{"compound": "Sb₂S₃", "space_group": "C2/m, no. 12", "system": "at 2 gigapascals", "expt.": "Sb2S3 (Pnma) at ambient pressure: volume = 24.25 Å³/atom (173 K, diffraction)", "method": "PET-OMat-S+D3(BJ) (machine-learned potential)", "volume [Å³/atom]": 22.3}